Simulation summary

We ran DFT-PBEsol on LaPtCu4 [P-6m2, No. 187] (on the lattice of SrPtCu4) and found that its phonon resistivity ρ_ph perpendicular to c at room temperature is 27.65 μΩ·cm, its phonon-limited resistivity along the c axis at room temperature is 12.95 μΩ·cm, its λ_ep is 0.285 and its electronic MFP λ_e (T = 300 K) is 7.610 nm. We ran DFT-r2SCAN on silicon ditelluride [I-42d, No. 122] and found that its elastic stiffness c33 is 27.90 GPa, its elastic stiffness c44 is 19.98 GPa, its Poisson's ratio (Hill) is 0.230, its aggregate compressional wave velocity V_P is 2.693 km/s, its S-wave velocity of the polycrystalline material is 1.595 km/s and its Debye temperature from elastic constants is 161.4 K. When Mo6Sn2O [P-3m1] is calculated with DFT-PBEsol (remark: without LO-TO splitting), the maximum zone-center phonon frequency (no LO-TO splitting) is 405 cm^-1. When delafossite PdCoO2 [R-3m, No. 166] (+1.2% shear strain between [11-20] and [0001]) is calculated with DFT-r2SCAN, the density of electronic states g(E) within roughly 0.2 eV on either side of the Fermi level is 0.127 states/eV per atom, the ħω_p (directional average) is 3.763 eV, the ρ × λ (directional average) is 23.32 10⁻¹⁶ Ω m², the strain energy is 0.282 meV/atom and the shearing stress is 0.736 GPa. Measurements on PdCoO2 (R-3m) find a plasma energy of 0.285 eV (along c, at room temperature, from a fit to reflectance spectra, on a single crystal). When GeCd2Zn3O6 [R3, No. 146] is calculated with DFT-HSE06, the effective mass of electrons is 1.92 mₑ. When Bi4Te4SeS [P2/m, No. 10] is calculated with rVV10, the frequency of the lowest Γ-point optical mode (negative values denote imaginary frequencies) is 35.18 cm^-1. When KRbTe [F-43m] is calculated with PET-OMAD-S (machine-learned potential) (remark: without LO-TO splitting), the maximum zone-center phonon frequency (no LO-TO splitting) is 94 cm^-1. When GaAl3PN3 [Pm, No. 6] is calculated with DFT-r2SCAN, the bulk modulus K is 161 GPa. When TaNi6In [P4/mmm, No. 123] is calculated with DFT-r2SCAN (remark: without LO-TO splitting), the maximum zone-center phonon frequency (no LO-TO splitting) is 262 cm^-1. When MgGaTlSe2Te2 [C2, No. 5] (+1.5% shear strain between [001] and [010]) is calculated with DFT-PBEsol, the frequency of the lowest Γ-point optical mode (negative values denote imaginary frequencies) is 47.26 cm^-1. We ran DFT-r2SCAN on Cs2Rb4OTe2 [C2/m, No. 12] (remark: doubtful: two programs disagree under PBEsol) and found that its average Cs nearest-neighbor distance is 2.786 angstrom. We ran DFT (LDA) on NbTaV [Imma, No. 74] (+1.5% shear strain between [100] and [001]) and found that its density of electronic states g(E) within roughly 0.2 eV on either side of the Fermi level is 1.301 states/eV per atom. We ran SevenNet-0 (machine-learned potential) on K2AlGaTe4 [I-42m, No. 121] (remark: without LO-TO splitting) and found that its maximum zone-center phonon frequency (no LO-TO splitting) is 288 cm^-1. When CsRbPb2Br6 [Pmn21] is calculated with DFT-r2SCAN, the V/N is 37 Å^3/atom. We ran DFT-r2SCAN on CaSn3Se4 [Cmmm] and found that its lattice constant a is 8.528 angstrom, its lattice parameter b is 12.04 angstrom, its cell parameter along the c axis is 4.248 angstrom, its density is 5.423 g/cm3 and its nearest-neighbor distance averaged over all atoms is 2.994 angstrom. We ran LAK on La3N2 [R-3m, No. 166] (on the lattice of Y3N2) and found that its calculated band gap is 0.0 eV. When Ti4AuSiN2 [P-6m2, No. 187] is calculated with DFT-r2SCAN, the calculated band gap is 0.0 eV. When BiSbSSe2 [C2/m, No. 12] is calculated with r2SCAN+rVV10, the formation enthalpy is -0.4 eV/atom. When Sn2PbGeSe2Te2 [Pm, No. 6] (-0.8% biaxial strain in the (001) plane) is calculated with rVV10, the frequency of the lowest Γ-point optical mode (negative values denote imaginary frequencies) is 17.33 cm^-1. We ran DFT-HSE06 on W2B3 [Imm2, No. 44] and found that its frequency of the lowest Γ-point optical mode (negative values denote imaginary frequencies) is 149.2 cm^-1. We ran rVV10 on HfSn2Se6 [C2/m, No. 12] and found that its bulk modulus K is 34 GPa. When NiAu2CuSn2 [Immm, No. 71] (+2.25% uniaxial strain along [001]) is calculated with AM05, the calculated band gap is 0.0 eV. When tritin tetroxide [Pbam, No. 55] is calculated with PET-MAD-S 1.6 (machine-learned potential), the V/N is 16 Å^3/atom. When LaInO3 [Imma] is calculated with DFT-HSE06, the V/N is 14 Å^3/atom. Experimentally, LaInO3 (Pnma) has a volume of 13.97 Å³/atom (295 K, diffraction).